r2SCAN+rVV10 gives Mg2ZrN2 in P-3m1 a volume of 13.6 Å³ per atom.
r2SCAN predicts that cubic Al₂Ti₃O in P4₁32 has a density of 4.35 g/cm³, an energy above competing phases of -48 meV/atom, a cohesive energy of 5.29 eV/atom and a states at Fermi level of 0.38 per eV per atom.
r2SCAN gives trigonal Sc₃SbSe₂ in P-3m1 a width of the hyperbolic range of photon energy of 0.00 eV, a chroma C* of 8, a lightness L* of 64, a redness a* of 3, a yellowness b* of 7 and a least plasma energy over polarisations of 3.24 eV.
PBEsol predicts that La4Bi2Te in I4/mmm has a density of 7.81 g/cm³, an energy above competing phases of 13 meV/atom and a states at Fermi level of 0.79 per eV per atom.
r2SCAN, on the structure from r2SCANh, of the electrons alone, at long wavelengths predicts that monoclinic Ga₂InTe₃ in C2/m has a refractive index in r2SCAN of 2.800 and a birefringence in r2SCAN of 0.482.
r2SCAN+rVV10 predicts that rhombohedral Tl₆TeO₁₂ in R-3 has a formation energy of -0.96 eV per atom.
AMSET without the carriers' screening of phonons (r2SCAN's bands fitted to HSE06's, with spin-orbit coupling) gives tetragonal TlBrF in P4/mbm (temperature: 900, bands: hse06, carriers: holes, doping: 19) a Seebeck coefficient with 10¹⁹ holes per cm³ at 900 K by AMSET of 588 μV/K, a peak power factor with holes at 900 K by AMSET of 3.9 μW/(cm K²), a peak power factor with holes at 900 K by AMSET along the best axis of 5.6 μW/(cm K²), a ratio of the best axis's peak power factor with holes at 900 K by AMSET to the worst axis's at that doping of 14.8 and a peak figure of merit with holes at 900 K for an assumed lattice of 0.31.
Boltzmann equation in r2SCAN+rVV10 gives tetragonal ordered Mg₀.₇₅Hg₀.₂₅Te in I-42m (temperature: 300) a mean lattice thermal conductivity in r2SCAN with dispersion forces at 300 K of 1.9 W/(m K), a lattice thermal conductivity in its worst direction at 300 K by the Boltzmann equation in r2SCAN of 1.78 W/(m K), a ratio of the best direction's lattice thermal conductivity to the worst's at 300 K by the Boltzmann equation in r2SCAN of 1.10, a mean width of the phonons, as a share of their frequency, at 300 K by the Boltzmann equation in r2SCAN of 1.91 % and a share of the lattice thermal conductivity that is tunnelling between modes at 300 K by the Boltzmann equation in r2SCAN of 4.12 %.
a photodiode's simulation (drift-diffusion, with HSE06's gap and AMSET on r2SCAN's bands) gives triclinic KSbSe₂ in P-1 (remark: for evenly absorbed light, since the calculation absorbs none) a photodiode bandwidth of 0.06 GHz and a saturation current density of 23.5 A/cm².
r2SCAN gives tetragonal ordered ZnSe₀.₂S₀.₈ in I-4m2 a lattice thermal conductivity in its best direction at 300 K by the Boltzmann equation in r2SCAN of 19.74 W/(m K).
r2SCAN+U predicts that cubic Mn₃ZnCu₂O₈ in P4₃32 has a bulk modulus of 168 GPa.
r2SCAN+rVV10 predicts that monoclinic V₂CrTe₄ in Cm has a largest atomic moment of 3.32 μB, a magnetisation of 0.55 T, a size of the spin polarisation at Fermi level of 95 % and a lead of parallel spins over the best other order of 17 meV per magnetic atom.
r2SCAN+rVV10 gives monoclinic Al₃AgAs₂Te₂ in C2 a formation energy of -0.42 eV per atom.
optB86b-vdW predicts that β-WB in Cmcm has a theoretical band gap of 0.00 eV. When WB (Cmcm) is measured, the band gap is 0 eV (β, orthorhombic Bf CrB-type, metallic, no gap).
PBEsol gives the (121) surface of Ga4Te in I4/m a work function of 4.43 eV.
r2SCAN+U predicts that triclinic K₅NaNi₅P₈O₂₈ in P1 has a density of 3.25 g/cm³ and an energy above competing phases of -4 meV/atom.
r2SCAN+rVV10 gives hexagonal Ta₃Bi₂S₆ in P6₃/mcm a spin polarisation of the current, negative for the minority spin of 0.00 %, a root-mean-square Fermi velocity of 4.29 10⁵ m/s, a resistivity times mean free path of 35.1 10⁻¹⁶ Ω m², a resistivity times mean free path, along the best axis of 29.4 10⁻¹⁶ Ω m², a plasma frequency along a of 2.60 eV and a plasma frequency along b of 2.60 eV.
r2SCAN+rVV10 predicts that orthorhombic HgCuSeCl in Pbam has a volume of 23.4 Å³ per atom. When HgCuSeCl (Pbam) is measured, the volume is 23.54 Å³/atom (diffraction).
HSE06, on the structure from r2SCAN+U, of the electrons alone, at long wavelengths gives GdVO4 in I41/amd a refractive index of 1.957 and a birefringence of 0.184.
r2SCAN+rVV10 gives tetragonal BeZn₃Se₄ in I-42m a density of 5.16 g/cm³, an energy above competing phases of 9 meV/atom and a cohesive energy of 3.32 eV/atom.
r2SCAN gives tetragonal GaCu₂BSe₄ in I-4 a shear modulus of 40 GPa and a Young's modulus of 104 GPa.
r2SCAN+rVV10 predicts that rhombohedral YSb₃Te₆ in R3m has a density of 6.12 g/cm³, an energy above competing phases of 15 meV/atom and a cohesive energy of 3.28 eV/atom.
r2SCAN gives orthorhombic Ti₃Ba₄O₁₀ in Fmm2 (remark: without LO-TO splitting) a highest zone-center phonon frequency of 653 cm⁻¹.
r2SCAN, quasi-harmonic to first order gives cubic ordered GaAs₀.₂₅P₀.₇₅ in P-43m a mean linear thermal expansion at 300 K by r2SCAN of 5.6 10⁻⁶/K, a mean linear thermal expansion from 300 to 1000 K by r2SCAN of 6.4 10⁻⁶/K, a mean Grüneisen parameter at 300 K by r2SCAN of 0.79 and a thermal pressure coefficient at 300 K by r2SCAN of 1.39 MPa/K.
optB86b-vdW gives tetragonal W₇Zr in P4/mmm a net magnetic moment of 0.00 μB per atom.
r2SCAN+rVV10 predicts that tetragonal GaZn₂AgS₄ in I-4 has a density of 4.48 g/cm³, an energy above competing phases of 22 meV/atom and a cohesive energy of 3.51 eV/atom.
r2SCAN predicts that cubic Cu₂LiGe in Fm-3m has a resistivity at 300 K of a square wire 8 nm wide in r2SCAN, with any correction for spin-orbit coupling of 19.3 μΩ cm, a Drude lifetime of the electrons at 300 K in r2SCAN, with any correction for spin-orbit coupling of 11.4 fs, a phonon-limited resistivity at 77 K by Ziman's formula of 1.31 μΩ cm, a plasma energy in r2SCAN, with any correction for spin-orbit coupling of 7.71 eV, a rise of the phonon-limited resistivity with temperature at 300 K in r2SCAN, with any correction for spin-orbit coupling of 0.358 % per K and a ratio of the highest to the lowest resistivity by direction in r2SCAN, with any correction for spin-orbit coupling of 1.00.
r2SCAN+rVV10 predicts that PrGaTe2 in P21/m has a volume of 28.7 Å³ per atom.
Meep, on r2SCAN predicts that rhombohedral CuCo₄Ti₃ in R-3m (gap: HSE06) has a mask's difference in best focus between two pitches of 14.1 nm and a contrast of the mask's dense lines of 92.0 %.
r2SCAN+DMFT at 600 K, paramagnetic, with an assumed rate for phonons predicts that yttrium ruthenate pyrochlore (double counting: following, bands: r2scan, kelvin: 600) has a resistivity at 600 K by DMFT of 1006 μΩ cm and a Seebeck coefficient at 600 K by DMFT of 11.9 μV/K.
r2SCAN gives the (001) surface of BiTaO4 in Pnna a surface energy of 0.94 J/m².
G0W0@r2SCAN predicts that Ti3Nb in Fm-3m has a lifetime of electrons at 2 eV by G0W0 of 3.95 fs, an inelastic mean free path of electrons at 2 eV by G0W0 of 1.4 nm, an inelastic mean free path of electrons at 5 eV by G0W0 of 0.5 nm, a lifetime of holes at 2 eV by G0W0 of 2.1 fs and an inelastic mean free path of holes at 2 eV by G0W0 of 0.6 nm.